Relaxed structures from a DFT study of Nb on Ti's site in BaTiO3 (R3m)

They can include metastable forms and reference structures, such as a clean host or a free molecule. Learned potentials proposed many of the starting structures, and made any amorphous part.

A periodic cell (Ba12NbO36Ti11, charge +1), relaxed in r2SCAN with forces of up to 0.32 eV/Å left:
60
Lattice="-5.6797 6.5584 -4.6628 2.8399 8.198 4.6628 5.6797 6.5584 -4.6628" pbc="T T T"
Ba -0.004 9.827 -6.986
O -2.84 9.816 -6.895
O 2.848 9.802 -6.889
O -1.41 12.309 -6.906
O 1.415 12.31 -6.899
O 0.007 14.748 -6.9
O 1.448 17.233 -6.901
Nb -0.002 13.103 -5.826
O -2.835 6.535 -4.559
O 2.838 6.54 -4.571
O -4.285 9.038 -4.566
O -1.388 9.042 -4.564
O 1.391 9.039 -4.571
O 4.29 9.03 -4.572
O 0.004 11.483 -4.575
Ba 2.863 11.463 -4.643
O -1.421 13.945 -4.584
O 1.425 13.941 -4.584
O 4.232 13.962 -4.569
O 2.838 16.366 -4.561
O 1.396 18.876 -4.569
Ti 5.684 9.836 -3.575
Ti -0.008 9.774 -3.537
Ti 2.882 14.775 -3.546
Ba -2.817 8.209 -2.328
O 0.005 8.201 -2.251
Ba 2.831 8.205 -2.325
Ba -0.001 13.117 -2.287
Ba 5.682 13.109 -2.318
O -1.385 5.758 -2.232
O 1.394 5.768 -2.241
O -1.445 10.682 -2.241
O 1.445 10.672 -2.243
O 4.235 10.675 -2.243
O -2.837 13.097 -2.24
O 2.839 13.095 -2.243
O -1.396 15.587 -2.236
O 1.396 15.592 -2.242
O 4.279 15.585 -2.248
Ti 2.837 11.476 -1.252
Ti 0.005 6.531 -1.24
Ti -2.841 11.482 -1.246
Ti -0.005 16.386 -1.25
Ti 5.682 16.395 -1.227
Ba 2.828 4.909 0.013
Ba -0.003 9.855 -0.002
Ba 5.676 9.873 0.021
Ba -2.836 14.747 -0.001
Ba 2.835 14.749 0
O 0.005 4.907 0.088
O 1.449 7.403 0.096
O 2.842 9.806 0.097
O -1.393 12.31 0.104
O 1.401 12.311 0.095
O 4.278 12.316 0.089
Ti 2.798 8.219 1.113
Ti 0.005 13.105 1.081
Ti 5.672 13.105 1.075
Ba 2.852 11.477 2.33
O 1.403 9.027 2.409

A periodic cell (Ba26NbO78Ti25, charge +1), relaxed in r2SCAN with forces of up to 0.13 eV/Å left:
130
Lattice="-2.8399 11.4772 -4.6628 -8.5196 -1.6396 -9.3255 -5.6797 6.5584 9.3255" pbc="T T T"
O -9.916 4.115 -11.559
O -9.956 9.027 -11.55
Nb -11.358 9.838 -10.495
Ba -8.49 8.184 -9.303
O -8.523 3.261 -9.229
O -9.97 5.765 -9.223
O -11.36 8.196 -9.229
O -12.786 10.664 -9.226
O -9.932 10.663 -9.227
O -7.134 10.672 -9.222
O -14.195 13.086 -9.226
Ti -8.521 1.658 -8.252
Ti -11.36 6.513 -8.208
Ti -8.481 11.497 -8.209
Ba -8.514 4.923 -6.989
Ba -5.675 9.831 -6.994
O -8.524 -0.013 -6.885
O -9.965 2.479 -6.893
O -7.079 2.474 -6.893
O -11.36 4.905 -6.906
O -5.678 4.891 -6.896
O -12.798 7.394 -6.896
O -9.917 7.395 -6.897
O -7.121 7.392 -6.896
Ba -11.356 9.836 -6.948
O -8.522 9.814 -6.896
O -12.752 12.309 -6.898
O -9.962 12.309 -6.896
Ti -11.359 3.275 -5.908
Ti -5.68 3.28 -5.913
Ti -8.519 8.196 -5.912
Ti -11.355 13.117 -5.913
Ba -11.359 6.56 -4.657
Ba -5.678 6.556 -4.662
Ba -14.193 11.473 -4.658
Ba -8.524 11.475 -4.658
O -5.683 1.604 -4.559
Ba -8.518 1.669 -4.639
O -9.914 4.118 -4.569
O -7.125 4.114 -4.566
O -4.236 4.11 -4.567
O -8.519 6.539 -4.567
O -12.752 9.033 -4.564
O -9.966 9.032 -4.561
O -7.079 9.031 -4.567
O -4.282 9.035 -4.562
O -11.358 11.449 -4.564
O -5.681 11.451 -4.561
O -15.592 13.949 -4.562
O -12.797 13.948 -4.568
O -9.917 13.951 -4.569
Ti -8.517 4.929 -3.58
Ti -2.836 4.911 -3.586
Ti -11.359 9.835 -3.569
Ti -5.697 9.827 -3.586
Ti -14.18 14.744 -3.589
Ba -11.353 3.284 -2.327
Ba -5.679 3.284 -2.329
Ba -14.197 8.197 -2.332
Ba -8.522 8.198 -2.327
Ba -2.84 8.17 -2.334
Ba -11.354 13.113 -2.33
Ba -5.705 13.131 -2.33
O -4.243 0.827 -2.24
O -2.84 3.246 -2.234
O -8.518 3.255 -2.238
O -12.758 5.751 -2.232
O -9.966 5.755 -2.234
O -7.074 5.756 -2.237
O -4.28 5.754 -2.236
O -11.362 8.171 -2.23
O -5.677 8.176 -2.233
O -12.804 10.673 -2.23
O -9.914 10.672 -2.231
O -7.121 10.672 -2.231
O -4.243 10.671 -2.225
O -14.199 13.094 -2.231
O -8.518 13.092 -2.235
O -12.755 15.588 -2.232
Ti -5.682 6.556 -1.254
Ti -14.194 11.478 -1.253
Ti -2.833 1.64 -1.243
Ti -11.359 6.556 -1.246
Ti -8.524 11.471 -1.25
Ba -8.517 4.921 -0.004
Ba -2.843 4.915 -0.003
Ba -11.357 9.837 0.002
Ba -5.707 9.821 0.023
Ba -8.525 14.756 -0.001
O -4.286 2.472 0.096
O -1.399 2.473 0.102
O -11.36 4.891 0.105
O -5.678 4.898 0.093
O -12.809 7.394 0.105
O -9.918 7.393 0.1
O -7.124 7.394 0.096
O -4.228 7.404 0.102
O -8.518 9.813 0.098
O -12.752 12.311 0.099
O -9.956 12.307 0.099
O -7.062 12.314 0.104
O -11.357 14.726 0.098
Ti -5.687 3.284 1.077
Ti -8.522 8.195 1.084
Ti -11.348 13.107 1.084
Ti -5.717 13.137 1.117
Ba -11.338 6.569 2.332
Ba -5.685 6.558 2.334
Ba -8.518 11.47 2.337
O -7.124 4.113 2.426
O -4.233 4.119 2.428
O -8.522 6.531 2.429
O -9.965 9.028 2.429
O -7.073 9.032 2.428
O -5.674 11.455 2.429
O -9.904 13.949 2.431
O -7.111 13.947 2.422
O -8.513 16.367 2.43
Ti -8.515 4.912 3.411
Ti -5.676 9.837 3.415
Ti -8.522 14.759 3.42
Ba -8.512 8.199 4.661
O -7.076 5.751 4.76
O -4.279 5.751 4.756
O -5.678 8.174 4.757
O -7.118 10.669 4.758
O -8.514 13.089 4.756
Ti -5.676 6.559 5.738
O -7.127 7.388 7.095
Ba -5.676 6.559 9.313

A periodic cell (Ba12NbO36Ti11, charge +1), relaxed in HSE06 with forces of up to 0.10 eV/Å left:
60
Lattice="-5.6797 6.5584 -4.6628 2.8399 8.198 4.6628 5.6797 6.5584 -4.6628" pbc="T T T"
O -2.842 9.804 -6.877
O 2.844 9.786 -6.874
O -1.398 12.317 -6.868
O 1.402 12.314 -6.865
O 0.004 14.738 -6.87
O 1.458 17.24 -6.879
Nb -0.001 13.111 -5.842
Ba 2.868 11.457 -4.659
O 2.842 6.528 -4.555
O 1.382 9.045 -4.561
O 4.297 9.034 -4.555
O 0.003 11.482 -4.561
O -1.427 13.947 -4.56
O 1.432 13.946 -4.559
O 4.216 13.968 -4.551
O -2.839 6.524 -4.541
O -1.37 9.053 -4.544
O 2.837 16.346 -4.544
Ti 0.003 9.785 -3.585
Ti 5.677 9.842 -3.62
Ti 2.876 14.769 -3.591
Ba 2.819 8.211 -2.352
Ba -2.816 8.211 -2.349
Ba 0 13.113 -2.305
Ba 5.679 13.11 -2.344
Ba 2.837 18.007 -2.345
O -1.378 5.77 -2.212
O 1.38 5.777 -2.217
O 0.001 8.195 -2.243
O -1.455 10.684 -2.222
O 1.464 10.683 -2.221
O 4.225 10.68 -2.223
O -2.837 13.082 -2.219
O 2.84 13.079 -2.225
O -1.382 15.596 -2.217
O 1.382 15.6 -2.218
O 4.288 15.586 -2.234
Ti 0 6.543 -1.286
Ti -2.84 11.481 -1.286
Ti 2.843 11.479 -1.288
Ti -0.005 16.391 -1.286
Ti 5.686 16.389 -1.285
Ba 2.815 4.901 0.004
Ba 0.002 9.846 -0.022
Ba 5.678 9.873 0.001
Ba 2.84 14.742 -0.018
O 1.379 2.487 0.121
O 0 4.898 0.1
O 1.467 7.407 0.113
O 2.846 9.788 0.117
O -1.381 12.317 0.127
O 1.389 12.315 0.115
O 4.297 12.32 0.113
O 7.066 12.325 0.118
Ti 0.009 13.11 1.042
Ti 5.674 13.113 1.039
Ti 2.804 8.215 1.068
Ba 2.842 11.478 2.315
O 1.399 9.027 2.425
Ba 2.843 8.194 4.64

A periodic cell (Ba12NbO36Ti11, net moment 1 μB), relaxed in HSE06 with forces of up to 0.19 eV/Å left:
60
Lattice="-5.6797 6.5584 -4.6628 2.8399 8.198 4.6628 5.6797 6.5584 -4.6628" pbc="T T T"
O -2.849 9.804 -6.877
O 2.832 9.807 -6.869
O -1.388 12.296 -6.893
O 1.425 12.299 -6.886
O 0.024 14.734 -6.912
O 1.46 17.228 -6.88
Nb -0.017 13.127 -5.827
O 4.292 9.04 -4.553
O 0.011 11.451 -4.573
Ba 2.867 11.468 -4.648
O -1.347 13.915 -4.641
O 1.448 13.932 -4.575
O 4.23 13.963 -4.551
O -2.858 6.534 -4.547
O 2.847 6.535 -4.543
O -1.381 9.045 -4.543
O 1.377 9.035 -4.539
O 2.841 16.339 -4.526
O 1.389 18.874 -4.547
Ti -0.005 9.789 -3.579
Ti 5.673 9.843 -3.616
Ti 2.89 14.727 -3.56
Ba -2.818 8.205 -2.329
Ba 2.822 8.21 -2.319
O 4.251 10.69 -2.264
Ba 0.02 13.106 -2.306
Ba 5.67 13.105 -2.338
Ba 2.841 18.004 -2.342
O -1.37 5.771 -2.212
O 1.395 5.767 -2.227
O 0.008 8.188 -2.236
O -1.439 10.665 -2.217
O 1.454 10.69 -2.249
O -2.827 13.042 -2.205
O 2.844 13.124 -2.244
O -1.399 15.599 -2.235
O 1.36 15.603 -2.214
O 4.28 15.593 -2.223
Ti 0.027 6.552 -1.271
Ti -2.839 11.46 -1.264
Ti -0.015 16.397 -1.275
Ti 5.678 16.401 -1.264
Ti 2.841 11.395 -1.242
Ba 2.816 4.906 0.015
Ba 0.012 9.842 -0.003
O 2.855 9.937 0.002
Ba 5.678 9.861 0.002
Ba 2.83 14.734 -0.02
O 1.386 2.487 0.106
O 0.013 4.893 0.096
O 1.437 7.389 0.076
O -1.39 12.315 0.122
O 1.372 12.344 0.108
O 4.307 12.341 0.103
Ti 5.677 13.119 1.044
Ti -0.012 13.121 1.064
Ti 2.79 8.187 1.152
Ba 2.829 11.487 2.302
O 1.36 9.066 2.449
Ba 2.836 8.196 4.653

A periodic cell (Ba12NbO36Ti11, charge +1), relaxed in DD-RSH-CAM:
60
Lattice="-5.6797 6.5584 -4.6628 2.8399 8.198 4.6628 5.6797 6.5584 -4.6628" pbc="T T T"
O -2.844 9.797 -6.876
O 2.846 9.779 -6.871
O -1.391 12.318 -6.869
O 1.394 12.314 -6.866
O 0.002 14.728 -6.869
O 1.46 17.245 -6.878
Nb 0 13.11 -5.846
Ba 2.868 11.458 -4.661
O 2.842 6.521 -4.551
O 1.373 9.05 -4.554
O 0.001 11.472 -4.558
O -1.432 13.947 -4.557
O 1.437 13.947 -4.556
O 4.212 13.969 -4.552
O -2.84 6.516 -4.539
O 4.304 9.037 -4.549
O -1.367 9.057 -4.54
O 2.836 16.34 -4.54
Ti 0.001 9.785 -3.584
Ti 5.678 9.847 -3.623
Ti 2.877 14.769 -3.594
Ba -2.82 8.215 -2.352
Ba 2.82 8.213 -2.353
Ba 2.838 18.006 -2.35
Ba 0.001 13.116 -2.31
Ba 5.681 13.112 -2.348
O -1.373 5.77 -2.214
O 1.376 5.777 -2.219
O 0.001 8.186 -2.238
O -1.459 10.688 -2.215
O 1.465 10.683 -2.219
O 4.223 10.683 -2.222
O -2.838 13.078 -2.215
O 2.841 13.075 -2.223
O -1.379 15.6 -2.214
O 1.378 15.603 -2.213
O 4.294 15.59 -2.23
Ti 0.001 6.543 -1.292
Ti -2.841 11.483 -1.29
Ti 2.842 11.48 -1.295
Ti -0.006 16.391 -1.29
Ti 5.687 16.389 -1.287
Ba 2.816 4.901 0.001
Ba 0.002 9.848 -0.022
Ba 5.681 9.869 -0.002
Ba 2.839 14.746 -0.023
O 1.376 2.489 0.125
O 0.002 4.891 0.102
O 1.471 7.408 0.114
O 2.848 9.782 0.119
O -1.377 12.323 0.128
O 1.385 12.319 0.113
O 4.299 12.321 0.111
O 7.061 12.328 0.122
Ti 0.012 13.11 1.039
Ti 5.67 13.112 1.033
Ti 2.804 8.216 1.067
Ba 2.844 11.477 2.311
O 1.393 9.031 2.429
Ba 2.844 8.197 4.632

A periodic cell (Ba12NbO36Ti11, net moment 1 μB), relaxed in DD-RSH-CAM with forces of up to 0.11 eV/Å left:
60
Lattice="-5.6797 6.5584 -4.6628 2.8399 8.198 4.6628 5.6797 6.5584 -4.6628" pbc="T T T"
O -2.853 9.797 -6.875
O 2.83 9.798 -6.866
O -1.379 12.299 -6.891
O 1.42 12.3 -6.882
O 0.025 14.721 -6.906
O 1.467 17.226 -6.874
Nb -0.017 13.126 -5.831
Ba 2.867 11.47 -4.658
O 0.009 11.443 -4.569
O -1.341 13.907 -4.636
O 1.455 13.934 -4.571
O -2.862 6.531 -4.545
O 2.85 6.528 -4.541
O -1.375 9.049 -4.542
O 1.373 9.036 -4.544
O 4.301 9.044 -4.549
O 4.224 13.968 -4.547
O 2.839 16.332 -4.528
Ti 0.002 9.788 -3.583
Ti 5.676 9.845 -3.616
Ti 2.889 14.726 -3.562
Ba 2.836 18.004 -2.353
Ba -2.815 8.199 -2.338
Ba 2.822 8.213 -2.326
O 1.458 10.694 -2.252
O 4.244 10.694 -2.262
Ba 0.024 13.105 -2.302
Ba 5.671 13.105 -2.343
O -1.358 5.777 -2.207
O 1.392 5.77 -2.227
O 0.01 8.182 -2.238
O -1.445 10.665 -2.212
O -2.83 13.034 -2.197
O 2.843 13.121 -2.245
O -1.399 15.602 -2.234
O 1.351 15.608 -2.209
O 4.282 15.597 -2.22
Ti 0.038 6.56 -1.268
Ti -2.834 11.459 -1.265
Ti -0.02 16.396 -1.278
Ti 5.673 16.403 -1.265
Ti 2.842 11.397 -1.248
Ba 2.817 4.904 0.009
Ba 0.016 9.844 -0.009
O 2.853 9.948 -0.005
Ba 5.679 9.863 -0.002
Ba 2.828 14.731 -0.026
O 1.379 2.488 0.108
O 0.015 4.881 0.099
O 1.434 7.387 0.072
O -1.385 12.317 0.128
O 4.315 12.346 0.103
O 7.061 12.318 0.118
O 1.36 12.352 0.116
Ti 5.674 13.12 1.042
Ti -0.016 13.128 1.067
Ti 2.791 8.191 1.157
Ba 2.829 11.491 2.292
O 1.349 9.068 2.46
Ba 2.839 8.191 4.649
